Calculated properties

formula; space group; case; experiment; functional; remark; result
hexagonal WO3; P6/mmm; (11-20) surface, 12.4 Å film; bulk WO3 (P21/c): smallest direct gap 3.5 eV (direct optical gap, photoelectrochemical); HSE; -; computed smallest direct gap 2.229 eV
RbAgHfTe3 (001) surface; No. 11; t_film = 10.0 Å; -; HSE; -; computed smallest direct gap 1.483 eV
Hf2GeSiO8; No. 119; -; -; GGA-PBEsol; -; "lattice constant a 6.632 Å; lattice constant c 6.105 Å; density 7.243 g/cm³; mean distance to the nearest neighbour 1.761 Å; mean distance from Ge to its 4 nearest neighbours 1.740 Å"
Be3ZnO4; No. 38; N-for-O substitution (NO) (next to 4 Be), 1 of 16 replaced; -; GGA-PBE; -; "computed widest gap near the Fermi level 2.819 eV; computed gap between filled and empty levels 0.629 eV"
L10 NiFe (101) surface; -; t_film = 16.5 Å; -; GGA-PBEsol; doubtful: it includes the strain energy of another functional's geometry; surface energy 2.8 J/m²
ZrCuSiAs; No. 129; -; -; optB88-vdW; -; density of states within about 0.2 eV of the Fermi level 0.170 states/eV per atom
Na3Ba3BiP2; P-6; -; -; GGA-PBEsol; -; "density 4.581 g/cm³; mean distance to the nearest neighbour 3.156 Å; lattice constant a 8.119 Å; lattice constant c 4.775 Å; mean distance from P to its 9 nearest neighbours 3.204 Å; mean distance from Bi to its 9 nearest neighbours 3.427 Å"
Al4InGa3N8; No. 81; -; -; GGA-PBE; -; volume 12 Å³ per atom
cubic potassium tantalate; -; -; volume 12.69 Å³/atom (298 K, diffraction); SevenNet-l3i5 (machine-learned potential); -; volume 13 Å³ per atom
KNbS2; No. 194; -; volume 19.65 Å³/atom (diffraction); MACE-MPA-0 (machine-learned potential); -; volume 20 Å³ per atom
TlGaSeTe; No. 160; two-dimensional crystal, 3L; -; rev-vdW-DF2; doubtful; work function 4.3 eV
lonsdaleite (carbon); -; (10-11) facet, 8.7-Å-thick slab passivated with hydrogen; -; HSE06@PBE; -; ionization potential 3.8 eV
NaAgClBr; R3m; (11-20) surface, 8.1 Å film; -; LDA; -; electron affinity 3.3 eV
wurtzite zinc telluride (10-10) surface; No. 186; t_film = 15.1 Å; ZnTe (P63mc): band gap 2.3 eV (nanostructure, micro-photoluminescence of single nanowires at room temperature); PW91; -; computed band gap 1.4 eV
orthorhombic beta-lithium aluminate; -; -; LiAlO2 (P41212): volume 10.52 Å³/atom (diffraction); GGA-PBEsol; -; volume 10 Å³ per atom
ilmenite-type MgGeO3; R-3; neutral H interstitial, 40-atom cell, from the pure elements; -; GGA-PBEsol; -; defect formation energy 2.5 eV
BaSrZrTiO6; No. 216; -; -; r²SCAN; -; "mean electronic relative permittivity 4.968; long-wavelength refractive index (mean over directions) 2.229; birefringence (extraordinary less ordinary index) 0.000"
FePtGeSi (100) surface; No. 4; t_film = 4.7 Å; -; MACE-MPA-0 (machine-learned potential); -; surface energy 1.0 J/m²
Pt3Ni5Si8; No. 6; Pd-for-Ni substitution (PdNi) (site 2 of 5), dopant: Pd, 10%; -; GGA-PBE; -; "lattice constant a 5.372 Å; lattice constant b 3.479 Å; lattice constant c 11.68 Å; mean distance from the doped site to its 10 nearest neighbours 2.629 Å; change in volume per atom 1.335 %"
Ag2CO3; P21/m; (001) surface, 9.8 Å film; -; GGA-PBEsol; -; surface energy 0.3 J/m²
WMoB; No. 156; neutral B vacancy defect (VB), 27 atoms/cell; -; GGA-PBEsol; -; density of states within about 0.4 eV of the Fermi level 0.502 states/eV per atom
CsRbSnI6; No. 216; -; -; LDA; -; highest zone-centre vibration of the computed cell 172.1 cm⁻¹
rock salt potassium fluoride (001) surface; -; t_film = 5.3 Å; -; SevenNet-l3i5 (machine-learned potential); -; surface energy 0.2 J/m²
Pb5S4Te; P-1; -; -; GGA-PBE; -; volume 29 Å³ per atom